SrMgB2O5 in P2_1/c was studied in r2SCAN, where its volume equals 11.2 Å³/atom.
Hg2GeSiP4 in I-4 was studied in r2SCAN, where its volume equals 21.8 Å³/atom.
AgB2S4O16 in P-1 was studied in r2SCAN, where its volume equals 13.0 Å³/atom.
Within r2SCAN, dirhodium trisulfate (Rh2(SO4)3) in R-3 is found to have a volume of 12.4 Å³/atom.
Within r2SCAN, Cu3POSe3 in Cm is found to have a volume of 18.9 Å³/atom.
gadolinium orthoaluminate (GdAlO3) in Imma was studied in r2SCAN, where its volume equals 10.3 Å³/atom. Experiment gives GdAlO3 (Pnma) a volume of 10.38 Å³/atom (295 K, diffraction).
YPSe3S in P-1 was studied in r2SCAN+rVV10, where its volume equals 25.8 Å³/atom.
Within r2SCAN+rVV10, Sr2SnSe3 in Immm is found to have a volume of 29.4 Å³/atom.
Within r2SCAN, Fe2AlGe in Fm-3m is found to have a volume of 11.7 Å³/atom.
gadolinium(III) fluoride (GdF3) in Pnma was studied in r2SCAN, where its volume equals 12.6 Å³/atom.
Within r2SCAN, NaSc(BH4)4 in Cmcm is found to have a volume of 9.7 Å³/atom.
Within r2SCAN, Cu(AsF6)F in Imma is found to have a volume of 14.0 Å³/atom.
Within r2SCAN, CsMgH3 in R-3m is found to have a volume of 16.6 Å³/atom.
Within r2SCAN, PrB2C2 in P4/mbm is found to have a volume of 11.3 Å³/atom. In the lab, PrB2C2 (P4/mbm) shows a volume of 11.07 Å³/atom (diffraction).
Y2Ag2SeS3 in Cm was studied in r2SCAN, where its volume equals 22.6 Å³/atom.
Within r2SCAN, YZr9O20 in P1 is found to have a volume of 11.6 Å³/atom.
Within r2SCAN, Ba3CaGe2O8 in P-3m1 is found to have a volume of 16.1 Å³/atom.
CsMnP in P4/nmm was studied in r2SCAN+rVV10, where its volume equals 26.3 Å³/atom. In the lab, it shows a volume of 26.67 Å³/atom (diffraction).
Ba3Al2P4 in Pnma was studied in r2SCAN+rVV10, where its volume equals 27.0 Å³/atom.
BiThTe in P4/nmm was studied in r2SCAN+rVV10, where its volume equals 31.1 Å³/atom.
Within r2SCAN, Cu2HgSnSe3S in Cm is found to have a volume of 23.8 Å³/atom.
Within r2SCAN, beta-pyrochlore CsW2O6 is found to have a volume of 15.3 Å³/atom.
SrHfV2O8 in C2/m was studied in r2SCAN, where its volume equals 15.3 Å³/atom.
W2MoSe2S4 in P-6m2 was studied in r2SCAN+rVV10, where its volume equals 19.5 Å³/atom.
Cu2SiSe3 in Cc was studied in r2SCAN, where its volume equals 20.7 Å³/atom.
HfGeTe in P4/nmm was studied in r2SCAN+rVV10, where its volume equals 21.1 Å³/atom. In experiments on it, the volume is 21.22 Å³/atom (diffraction).
Within r2SCAN, BaSnGe3O9 in P-6c2 is found to have a volume of 15.3 Å³/atom. When BaSnGe3O9 (P-6c2) is measured, the volume is 15.04 Å³/atom (diffraction).
Within r2SCAN, CuMnGeS4 in Imma is found to have a volume of 17.7 Å³/atom.
Ag3TaTe2Se2 in Cmm2 was studied in r2SCAN+rVV10, where its volume equals 30.5 Å³/atom.
Within r2SCAN, Na6WP4 in P6_3mc is found to have a volume of 23.4 Å³/atom.
Ba6ZnRu2O12 in C2/m was studied in r2SCAN, where its volume equals 15.6 Å³/atom.
Within r2SCAN, Rh2O3(III)-type diindium trioxide is found to have a volume of 12.5 Å³/atom. When In2O3 (R-3c) is measured, the volume is 12.61 Å³/atom (diffraction).